DFT results

tetragonal AgCuB2S4 (I-4)
functional: DFT-r2SCAN
theoretical band gap: 2.16 eV

cubic Zn3MgTe4 (P-43m), +3% equibiaxial strain in (110)
functional: GW (G0W0@PBE)
theoretical band gap: 1.81 eV
experiment: unstrained Zn3MgTe4 (alloy, F-43m): band gap 2.4 eV (UV-vis-NIR transmittance)

Ba4Se3Te (I4/mmm), +0.5% uniaxial strain along [110]
functional: DFT-HSE06
theoretical band gap: 2.64 eV

orthorhombic copper metasilicate (Pmma), -1% equibiaxial strain in (001)
functional: RS-DDH
remark: not the ground state
theoretical band gap: 4.66 eV
experiment: unstrained CuSiO3 (dehydrated dioptase, R-3): band gap 3.52 eV (powder, 300 K, UV-VIS reflectance)

tetragonal Ga4AgZnRh6 (I4/mmm)
functional: DFT-HSE06
theoretical band gap: 0.00 eV

BiSeBr (P21/m), +1.12% shear strain between [010] and [100]
functional: HSE06+D3
theoretical band gap: 1.93 eV
experiment: unstrained BiSeBr (Pnma): optical gap 1.5 eV (light polarised E parallel to c)

cubic AuSrBaP (F-43m)
functional: DFT (LDA)
theoretical band gap: 0.46 eV

CaTiN2 (I-42d), on the lattice of CaSnN2
functional: SCAN
theoretical band gap: 2.70 eV

tetragonal Ru3Nb2La (P4/mmm), (100) in-plane biaxial strain of +2.4%, no out-of-plane cell relaxation
functional: DFT-HSE06
theoretical band gap: 0.00 eV

tetragonal ZnY2 (I4/mcm)
functional: DFT (LDA)
theoretical band gap: 0.00 eV

trigonal In3Sb2 (P-3m1)
functional: WC
theoretical band gap: 0.00 eV

triclinic Tl2Au2I3Br5 (P1), +3% equibiaxial strain in (001)
functional: DFT-HSE06
theoretical band gap: 1.14 eV

orthorhombic ZrWTa2C4 (Cmmm)
functional: DFT-HSE06
theoretical band gap: 0.00 eV

trigonal SnSiGe2 (P3m1), (0001) in-plane biaxial strain of +3%, no out-of-plane cell relaxation
functional: DFT-HSE06
theoretical band gap: 0.00 eV

K2TlCl3 (Immm)
functional: DFT (LDA)
theoretical band gap: 3.74 eV

rhombohedral BiAlHg2O6 (R3)
functional: WC
theoretical band gap: 0.00 eV